Simulation summary

MgMn6Se5Te2 (R3m) was studied in r²SCAN (remark: not the ground state), where its volume equals 28 Å³/atom.

Within GGA-PBEsol, Cd₂MgSe₂Te (Immm) is found to have a volume of 23 Å³/atom.

W3Rh (Fm-3m) was studied in HISS, where its volume equals 15 Å³/atom.

Nb₄SiC₂P (P-6m2) was studied in GGA-PBEsol, where its volume equals 13 Å³/atom.

CaMgSn₂O₆ (Imm2) was studied in r2SCAN+D3(BJ), where its volume equals 12 Å³/atom.

Cs₄BeSb₂ (R-3m) was studied in SG4, where its volume equals 49 Å³/atom.

Within r2SCAN+D3(BJ), Cd₅OTe₄ (I-4m2) is found to have a volume of 29 Å³/atom.

Within AM05, manganese hexafluorotitanate (R-3) is found to have a volume of 15 Å³/atom.

Ba3LaO4 (C2/m) was studied in SevenNet-0 (machine-learned potential), where its volume equals 21 Å³/atom.

Within GGA-PBEsol, TiGeO₄ (Cmmm) is found to have a volume of 10 Å³/atom.

Within r²SCAN, TaNb5As2P4 (Imm2) is found to have a volume of 16 Å³/atom.

RbKCaSnO₄ (P2/m) was studied in MACE-MPA-0+D3(BJ) (machine-learned potential), where its volume equals 16 Å³/atom.

ScCo3B2 (P6/mmm) was studied in AM05, where its volume equals 10 Å³/atom. Experimentally, it has a volume of 10.27 Å³/atom (diffraction).

Within MS-PBEl, Ba4AsTe2I (I4/mmm) is found to have a volume of 44 Å³/atom.

Within GAM, LiRh₂Ga (Fm-3m) is found to have a volume of 13 Å³/atom.

ordered Sn₀.₄Si₀.₂Ge₀.₄ (R3m) was studied in GGA-PBEsol, where its volume equals 27 Å³/atom.

Within r²SCAN, Ru2Si (Fm-3m) (at 8 GPa) is found to have a volume of 14 Å³/atom.

KTlI₂ (R3m) (+1.5% uniaxial strain along [11-20]) was studied in PET-OMat-S (machine-learned potential), where its volume equals 47 Å³/atom.

ScRhCuSi (F-43m) was studied in LAK, where its volume equals 15 Å³/atom.

Within GGA-PBEsol, Mg2AgZn2Hg (C2/m) (+2.25% biaxial strain in the (001) plane) is found to have a volume of 18 Å³/atom.

Ti₄VPd₃ (P4/mmm) was studied in PET-MAD-S 1.6 (machine-learned potential), where its volume equals 15 Å³/atom.

B7NP6 (I-4m2) was studied in HSE, where its volume equals 11 Å³/atom.

Within GGA-PBEsol, LaAgAuSi₂ (F222) is found to have a volume of 19 Å³/atom.

ordered Ge₀.₅Si₂.₅C (Pmm2) (+1.2% uniaxial strain along [100]) was studied in GFN1-xTB (tight binding), where its volume equals 16 Å³/atom.